DFT results

an independent-particle absorption spectrum (r2SCAN+rVV10, shifted to HSE06's gap) run on orthorhombic CuKS (Pnma), gap: HSE06, wavelength: 589, thickness: 500 finished: computed offset of the absorption edge above Eg = 0.04 eV, n(589 nm) = 2.07, double refraction for 589 nm light = 0.490
an independent-particle absorption spectrum (r2SCAN, shifted to HSE06's gap) run on monoclinic Ba₂O₈Sn₃ (P2₁/m), gap: HSE06, wavelength: 589, thickness: 500 finished: computed offset of the absorption edge above Eg = 0.25 eV, n(589 nm) = 1.83, double refraction for 589 nm light = 0.064
an independent-particle absorption spectrum (r2SCAN+rVV10, shifted to HSE06's gap) run on Cs2LiNbS4 (Fddd) finished: computed offset of the absorption edge above Eg = 0.29 eV, double refraction for 589 nm light = 0.078, n(589 nm) = 2.14
an independent-particle absorption spectrum (r2SCAN, shifted to HSE06's gap) run on chalcopyrite zinc silicon diarsenide, gap: HSE06, wavelength: 589, thickness: 500 finished: computed offset of the absorption edge above Eg = 0.58 eV, n(589 nm) = 3.69, double refraction for 589 nm light = 0.081; vs experimental value: refractive index = 3.1 (experimental value quoted from a compilation)
an independent-particle absorption spectrum (r2SCAN, shifted to HSE06's gap) run on hafnon (hafnium orthosilicate) finished: computed offset of the absorption edge above Eg = 0.37 eV, double refraction for 589 nm light = 0.057, n(589 nm) = 1.88
an independent-particle absorption spectrum (r2SCAN, shifted to HSE06's gap) run on AgPtPS2 (Cmc21) finished: computed offset of the absorption edge above Eg = 0.45 eV, double refraction for 589 nm light = 0.727, n(589 nm) = 3.94
an independent-particle absorption spectrum (r2SCAN, shifted to HSE06's gap) run on ferroelectric lithium metatantalate (R3c), gap: HSE06, wavelength: 589, thickness: 500 finished: computed offset of the absorption edge above Eg = 0.05 eV, n(589 nm) = 2.12, double refraction for 589 nm light = 0.023; vs experimental value: refractive index = 2.18, size of the birefringence = 0.002 (stoichiometric, negative sign)
an independent-particle absorption spectrum (r2SCAN, shifted to HSE06's gap) run on rutile titania (P4₂/mnm) finished: computed offset of the absorption edge above Eg = 0.49 eV, double refraction for 589 nm light = 0.211, n(589 nm) = 2.56; vs experimental value: size of the birefringence = 0.279 (rutile, single crystal, at 650 nm), refractive index = 2.903 (rutile, at 589 nm, higher of two principal indices)
an independent-particle absorption spectrum (r2SCAN+rVV10, shifted to HSE06's gap) run on trigonal AgCl₆K₂Rh (P3̄m1) finished: computed offset of the absorption edge above Eg = 0.29 eV, double refraction for 589 nm light = 0.032, n(589 nm) = 1.90
an independent-particle absorption spectrum (r2SCAN, shifted to HSE06's gap) run on triclinic La₇Nb₃O₃₀W₄ (P1̄) finished: computed offset of the absorption edge above Eg = 0.08 eV, double refraction for 589 nm light = 0.149, n(589 nm) = 2.21
an independent-particle absorption spectrum (r2SCAN+rVV10, shifted to HSE06's gap) run on orthorhombic ordered Ga₀.₅Al₀.₅N (Pna2₁) finished: computed offset of the absorption edge above Eg = 0.04 eV, double refraction for 589 nm light = 0.035, n(589 nm) = 2.15
an independent-particle absorption spectrum (r2SCAN, shifted to HSE06's gap) run on rhombohedral Nb₃O₆Zr (R3̄), gap: HSE06, wavelength: 589, thickness: 500 finished: computed offset of the absorption edge above Eg = 0.25 eV, n(589 nm) = 3.06, double refraction for 589 nm light = 0.080
an independent-particle absorption spectrum (r2SCAN, shifted to HSE06's gap) run on tetragonal CaP₂Si (I4̄2d) finished: computed offset of the absorption edge above Eg = 0.80 eV, double refraction for 589 nm light = 0.204, n(589 nm) = 3.24
an independent-particle absorption spectrum (r2SCAN, shifted to HSE06's gap) run on monoclinic As₄Ba₃Si₂ (C2/c) finished: computed offset of the absorption edge above Eg = 0.29 eV, double refraction for 589 nm light = 0.135, n(589 nm) = 3.50
an independent-particle absorption spectrum (r2SCAN, shifted to HSE06's gap) run on defect chalcopyrite zinc gallium sulfide finished: computed offset of the absorption edge above Eg = 0.03 eV, double refraction for 589 nm light = 0.003, n(589 nm) = 2.46
an independent-particle absorption spectrum (r2SCAN, shifted to HSE06's gap) run on cubic lanthanum stannate (Fd3̄m) finished: computed offset of the absorption edge above Eg = 0.49 eV, double refraction for 589 nm light = 0.000, n(589 nm) = 2.02